DFT results

* orthorhombic ZnMg2S2Se [Cmc21, orthorhombic]: r2SCAN theoretical Eg 3.38 eV
* hexagonal Rh6ScAs4 [P-6m2, hexagonal], neutral vacancy on the As sublattice (6-fold site), 33 atoms per supercell: r2SCAN (remark: doubtful: the average over energy may be far from the value at the Fermi level itself, and can even change the other way) density of states within about 0.4 eV of the Fermi energy 0.479 states/eV per atom
* NiSb2O6 [P42/mnm]: HISS theoretical Eg 3.69 eV [experiment: NiSb2O6 (tetragonal trirutile, P42/mnm): band gap 3.2 eV (powder, nanostructure, UV-vis absorption)]
* AcScTeO6 [P312], (11-20) surface, 8.0 Å film: PBEsol ionisation energy 6.59 eV
* (311)-oriented cubic Sn2Ir surface [Fm-3m, cubic], 7.7 Å thick: HSE06 density of states within about 0.2 eV of the Fermi energy 0.574 states/eV per atom
* (001)-oriented monoclinic Mo8NbTa2 surface [C2/m, monoclinic], 20.5 Å thick: PET-OMat-S (machine-learned potential) surface energy 3.12 J m-2
* rhombohedral Al3Ag5 [R3m, rhombohedral], In substitutional on Ag (site 4 of 5), 1 out of 20: WC density of states within about 0.4 eV of the Fermi energy 0.284 states/eV per atom
* (110)-oriented tetragonal AlLa2Mg surface [P4/mmm, tetragonal], 10.7 Å thick: r²SCAN+D3(BJ)-ATM (remark: doubtful: the cells may differ in a second way, such as a distortion that only some of them made, so their differences needn't come from the stated change) density of states within about 0.2 eV of the Fermi energy 1.044 states/eV per atom
* (100)-oriented monoclinic Sc2YN3 surface [P21/m, monoclinic], 16.9 Å thick: PBEsol electron affinity (EA) 2.73 eV
* (100)-oriented tetragonal NbYSi surface [I4/mmm, tetragonal], 5.9 Å thick: vdW-DF2 (remark: doubtful: it includes the strain energy of another functional's geometry) surface energy 1.60 J m-2
* monoclinic KHClI [Pm, monoclinic], Ba substitutional on K, 1 out of 8: BEEF-vdW (remark: doubtful: the moment doesn't fit the electron count, so bands are partly filled on this k-mesh) theoretical widest band gap in the vicinity of the Fermi level 3.639 eV, theoretical energy separation between the highest filled and lowest empty states 0.000 eV
* rhombohedral Co9MoTi2 [R3m, rhombohedral], neutral vacancy on the Co sublattice (site 1 of 3), 36 atoms per supercell: PBEsol density of states within about 0.4 eV of the Fermi energy 1.305 states/eV per atom
* AlB2-type ZrB2 [P6/mmm], Rh substituting for Zr, 1 in 8: HISS density of states within about 0.4 eV of the Fermi energy 0.174 states/eV per atom
* (110)-oriented tetragonal Pt4V surface [I4/m, tetragonal], 4.3 Å thick: AM05 (remark: doubtful: it includes the strain energy of another functional's geometry) surface energy 2.79 J m-2
* FeCoPBr [Pmm2], sheet, 4 layers: rev-vdW-DF2 energy of cleavage 0.52 J m-2
* orthorhombic GaB2P3 [Imm2, orthorhombic]: r²SCAN+SOC me* 0.32 m₀